DFT results

Calculations on rhombohedral In₃GaO₆ (indium gallium oxide) (space group R3) with PBE+U yield a calculated smallest direct gap of 1.566 eV.

Calculations on tetragonal SiSH₂ (space group P4/mmm) with PBE yield a density of states within about 0.2 eV of the Fermi level of 0.225 states/eV per atom and a mean Fermi velocity of 4.138 10⁵ m/s.

With PBEsol, we obtain for gupeiite (triiron silicide) a density of states within about 0.2 eV of the Fermi level of 0.822 states/eV per atom, a mean Fermi velocity of 2.268 10⁵ m/s, a spin polarisation near the Fermi level of 2.38 % and a largest spin moment on one atom of 2.468 μB. In the lab, it shows an ordered moment of 2.4 μB (for Fe).

Calculations on trigonal Mg₃SeTe₂ (space group P3m1) with PBE+D3(BJ) yield an elastic constant C13 of 28.31 GPa, an elastic constant C33 of 66.59 GPa and an elastic constant C44 of 10.40 GPa.